With r²SCAN, we obtain for Pb4CuO5 (C2/m) a density of 7.87 g/cm³, an energy above competing phases of 47 meV/atom and a cohesive energy of 4.04 eV/atom.

With r²SCAN, we obtain for SrFe2O2S2 (P-3m1) a largest atomic moment of 3.27 μB, a magnetisation of 0.00 T and a lead of parallel spins over the best other order of -304 meV per magnetic atom.

Calculations on CoIr (P4/mmm) with PBEsol yield a density of 17.15 g/cm³ and a states at Fermi level of 1.16 per eV per atom.

Calculations on BaAg6O8 (Fm-3m) with r²SCAN yield a formation energy of -0.5 eV per atom.

Calculations on RaS·8H2O (P4) with r2SCAN+rVV10 yield a volume of 9 Å³ per atom.

Calculations on TlLaMnO4 (P4/nmm) with r2SCAN+rVV10 yield a volume of 14 Å³ per atom.

With constrained RPA (on PBEsol's bands without spin), we obtain for rock-salt NiO a repulsion U in the frontier d bands by constrained RPA of 6.0 eV, a Hund's coupling J in the frontier d bands by constrained RPA of 0.63 eV, a ratio U/W of the frontier d bands by constrained RPA of 1.43 and a ratio of the cost of moving an electron between two ions to its orbitals' spread by hopping of 2.54.

Calculations on Cs3AsCl6 (R-3c) with r²SCAN yield a magnetic moment of 0.0 μB per atom.

With PBE, we obtain for UAuSi (P63/mmc) a volume of 21 Å³ per atom. Experiment gives UAuSi (P-6m2) a volume of 20.18 Å³/atom (diffraction).

Calculations on TaOsIr (Pnma) with PBE yield a formation energy of -0.4 eV per atom.

Calculations on Ra3SiO5 (P-43m) with r²SCAN yield a calculated band gap of 2.8 eV.

With r²SCAN, we obtain for RbBF4 (F-43m) a density of 2.60 g/cm³, an energy above competing phases of 91 meV/atom and a cohesive energy of 4.91 eV/atom.

With r²SCAN, we obtain for chalcopyrite ZnGeAs2 a volume of 23 Å³ per atom. As measured, it has a volume of 22.40 Å³/atom (diffraction).

With r2SCAN+rVV10, we obtain for Rb3GdCl6 (R-3c) a density of 3.06 g/cm³, an energy above competing phases of 21 meV/atom and a cohesive energy of 3.95 eV/atom.

Calculations on Li2ZnSi (F-43m) with PBE yield a calculated least direct gap of 1.30 eV.

With a fit to the RPA's screening (on r2SCAN's bands), we obtain for tetragonal γ-LiAlO2 an inverse range of the screening of 1.36 Å⁻¹.

With the learned potential PET-OMATPES, at its own relaxed structure and not DFT's, we obtain for BeUCO6 (Cm) a volume in a learned potential, at its own relaxed structure of 13.52 Å³ per atom, a formation energy in a learned potential, at its own relaxed structures of -2.462 eV per atom and an energy above rivals in a learned potential, at its own relaxed structures of 115 meV per atom.

With r2SCAN with spin-orbit coupling in second variation, we obtain for Rb2MnBr6 (Fm-3m) an orbital moment of the most magnetic atom in r2SCAN of 0.043 μB.

Calculations on Ag2MnSnSe4 (Pmn21) with PBE yield a volume of 28 Å³ per atom.

With r²SCAN, we obtain for CaCu2S2 (P-3m1) an electronic permittivity by r2SCAN of 7.40.

With diffusion Monte Carlo on cohesion (with LDA's fixed nodes), we obtain for SiOCl2 (P-1) a cohesive energy by diffusion Monte Carlo of 4.59 eV per atom.

With rev-vdW-DF2, we obtain for (HClO)(Cl2)·H2O (Cm) a volume of 17 Å³ per atom.

Calculations on Tl2SnTeO6 (P-31c) with r²SCAN yield a volume of 18 Å³ per atom.

With r²SCAN, we obtain for La3B2N4 (Immm) a magnetic moment of 0.0 μB per atom.